Task: estimate the PET-OMat-S (machine-learned potential) result for Ti4Si3Ge in P2/m.
Answer: atomic volume 15.1 Å^3/atom

Experiment gives O2Si (amorphous) an electron mass of 0.5 m_e (film, tunnelling effective mass, thermally grown thin oxide, Fowler-Nordheim tunnelling).
Task: estimate the DFT (PBEsol) result for O2Si in Fddd, no. 70 (-0.5% (001) biaxial strain).
Answer: me* 0.52 m₀

As measured, Al3Ti (I4/mmm) has a density of 3.36 g/cm³ and a = 3.844, c = 8.596 Å (D0_22).
Q: What does DFT (PBEsol) give for D022 Al3Ti in I4/mmm, no. 139?
A: The volumetric mass density is 3.435 g/cm³, the mean NN distance is 2.699 Å, the lattice constant a is 3.817 Å, the c lattice constant is 8.546 Å and the average of the 12 shortest interatomic distances from the Ti site is 2.810 Å.

Task: estimate the DFT (PBEsol) result for CaO6SnTi2 in P4mm, no. 99.
Answer: min. optical phonon freq. at Γ (imag. as negative) -50.92 cm-1 and ε∞ (isotropic average) 6.190

In the lab, LuTaO4 (P2/c) shows a volume of 11.92 Å³/atom (diffraction).
Task: estimate the vdW-DF2 result for LuTaO4 in I-4m2.
Answer: atomic volume 15.2 Å^3/atom

Task: estimate the HSE06@PBE result for HfO6Zr2 in P-3m1, no. 164 (at 8 GPa).
Answer: calculated band gap Eg 5.48 eV

Task: estimate the rVV10 result for PdPtSi4Ti2 in Pm, no. 6.
Answer: D(E) averaged from about 0.2 eV below to about 0.2 eV above EF 0.412 states/eV per atom

Task: estimate the DFT (PBE) result for Ga16Mn3Y4 in P4/mmm, no. 123.
Answer: atomic volume 18.2 Å^3/atom

In experiments on AlP (F-43m), the melting point is 2803 K (quoted from Berger).
Q: What does r2SCAN meta-GGA give for cubic AlP?
A: The reciprocal of the direction-averaged inverse hole effective mass is 0.365 m₀ and the melting temperature is 2233 K.

Experiment gives InSe (P63/mmc) at ambient pressure a highest zone-centre phonon of 227 cm⁻¹ (micro-Raman at room temperature).
Q: What does PBE+D3(BJ) give for beta-InSe (at 2 GPa) (remark: without LO-TO splitting)?
A: The ω_max(Γ) is 235 cm-1.

Task: estimate the DFT (PBE) result for NiRu3Si3 in Pnma, no. 62.
Answer: total magnetic moment per atom 0.00 Bohr magnetons per atom

Task: estimate the SevenNet-l3i5 (machine-learned potential) result for L10 AgAu (remark: without LO-TO splitting).
Answer: ω_max(Γ) 149 cm-1

Q: What does optB86b-vdW give for Te3V2 in R-3, no. 148 (-1% (0001) biaxial strain)?
A: The total magnetic moment per atom is 0.80 Bohr magnetons per atom.

Task: estimate the DFT (PBEsol) result for CuNiRu in I4mm, no. 107.
Answer: atomic volume 11.8 Å^3/atom

Q: What does MACE-MPA-0 (machine-learned potential) give for Cd4Mg2S3Se3 in P3m1, no. 156?
A: The C44 is 13.55 GPa, the Poisson's ratio (Voigt–Reuss–Hill average) is 0.351, the aggregate compressional wave velocity VP is 3.969 km/s, the polycrystalline shear wave velocity is 1.900 km/s and the elastic-constant Debye temperature TD is 211.4 K.

Q: What does HSE06 hybrid DFT give for a sheet of HfS2?
A: The calculated band gap Eg is 2.13 eV.